Computed values

| Compound | Symmetry | Case | Functional | Result | experiment |
|---|---|---|---|---|---|
| WMo2Si6 | C222 | uniaxial ε_[001] = -2.4%, ε⊥ = 0 | PBE | energy relative to the unstrained cell 11.01 meV/atom; uniaxial stress, positive in tension -11.20 GPa | - |
| K2CuFeCl6 | P4/mmm | - | AM05 | energy of formation -1.23 eV per atom | - |
| GaAlNP | R3m | - | PET-OMAD-S (machine-learned potential) | lowest optical phonon at the zone centre (negative if imaginary) 118.9 cm⁻¹ | - |
| GaAl3O6 | R-3 | +2% biaxial strain in the (0001) plane | PBEsol | calculated band gap 3.96 eV | GaAl3O6 (alloy, R-3c): band gap = 7.88 eV (film, XPS energy-loss onset) |